Calculated properties

Within r2SCAN+rVV10, C24H32N10O10Zn in P-1 is found to have a computed minimum direct band gap of 2.75 eV.

Rb3PuO4(OH)2·H2O in P2_1/c, no. 14 was studied in r2SCAN+U, where its computed minimum direct band gap equals 2.60 eV and its computed E_gap with SO coupling equals 2.08 eV.

Within HSE, KMoH2Cl8 in P-1, no. 2 is found to have a computed minimum direct band gap of 1.59 eV.

Within r²SCAN, Li2SrHgF8 in P-1, no. 2 is found to have a computed minimum direct band gap of 0.58 eV and a computed E_gap with SO coupling of 0.62 eV.

Within HSE, Rb2LiNp3O12 in R-3m, no. 166 is found to have a computed minimum direct band gap of 2.80 eV, a computed E_gap with SO coupling of 2.34 eV and a computed direct band gap with SOC of 2.34 eV.

Ag2In2GeO6 in C2/m, no. 12 was studied in r²SCAN, where its computed minimum direct band gap equals 1.09 eV.

Within r2SCAN+rVV10, Na3La2PuS6 in C2/m, no. 12 is found to have a computed minimum direct band gap of 0.98 eV and a computed E_gap with SO coupling of 0.85 eV.

Within HSE, Ho3AuO6 in P-1, no. 2 (remark: 4f levels left out) is found to have a computed minimum direct band gap of 3.64 eV, a computed E_gap with SO coupling of 3.54 eV and a computed direct band gap with SOC of 3.64 eV.

Ag8SeF6 in R-3 was studied in HSE, where its computed minimum direct band gap equals 1.03 eV, its computed E_gap with SO coupling equals 0.83 eV and its computed direct band gap with SOC equals 1.01 eV.

Within HSE, antipolar orthorhombic ZrO2 is found to have a computed minimum direct band gap of 5.52 eV and a computed E_gap with SO coupling of 5.38 eV. Measurements on ZrO2 (monoclinic, P21/c) find a smallest direct gap of 5.3 eV (electron energy loss spectroscopy). Measurements on ZrO2 (phase not stated) find a band gap of 5.8 eV.

Within HSE, Cs3La2TbTe6 in C2/m, no. 12 (remark: 4f levels left out) is found to have a computed minimum direct band gap of 2.53 eV, a computed E_gap with SO coupling of 1.83 eV and a computed direct band gap with SOC of 2.41 eV.

EuBiV2O8 in I-4m2, no. 119 was studied in HSE, where its computed minimum direct band gap equals 2.84 eV. Experimentally, EuBiV2O8 (alloy, I41/amd) has a band gap of 2.64 eV (diffuse reflectance).